DFT results

* tetragonal Al2Cu4Y(101) surface in No. 139, film 4.0 angstroms in thickness: r2SCAN+SOC work function 4.67 eV
* monoclinic Cu2ThBa2S5(010) surface in No. 12, film 6.1 angstroms in thickness: HSE06 calculated band gap 1.40 eV [experiment: bulk Cu2ThBa2S5 (C2/m): band gap 1.86 eV (single crystal, single-crystal optical measurement)]
* La6IrTe2 in P-62m: r²SCAN elastic constant C33 88.04 GPa, elastic constant C44 32.46 GPa, Poisson's ratio (Hill average) 0.283, longitudinal speed of sound in a polycrystal 3.369 km/s, transverse speed of sound in a polycrystal 1.853 km/s, elastic Debye temperature 196.0 K
* Ag2Cu7 in R-3, Pt substituting for Cu (next to 6 Ag and 6 Cu), 1 in 28: r²SCAN substitution energy -0.37 eV
* monoclinic ordered AlP0.6As0.4(010) surface in No. 8, film 7.8 angstroms in thickness: HSE06 surface energy 0.90 J/m2
* orthorhombic Ir3Cr(001) surface in No. 59, film 9.3 angstroms in thickness: GGA-PBEsol work function 5.35 eV
* Cd3Zn5Se8 in Pmm2, neutral Zn vacancy (site 1 of 5), 32-atom cell: HSE06 calculated widest gap near the Fermi level 1.664 eV, calculated gap between filled and empty levels 0.000 eV
* monoclinic GaIn4PAs4(010) surface in No. 8, film 4.2 angstroms in thickness: HISS calculated smallest direct gap 2.553 eV